DFT results

We ran DFT-HSE06 on Cd$_{3}$Mg$_{2}$S$_{5}$ (R3m, No. 160) and found that its calculated electronic band gap is 2.72 eV.

When CuS$_{2}$Sc (I$\bar{4}$2d, No. 122) (at the lattice parameters of CuInS$_{2}$) is calculated with WC, the calculated electronic band gap is 1.13 eV. When unstrained CuS2Sc (P3m1) is measured, the band gap is 1.8 eV (optical absorption).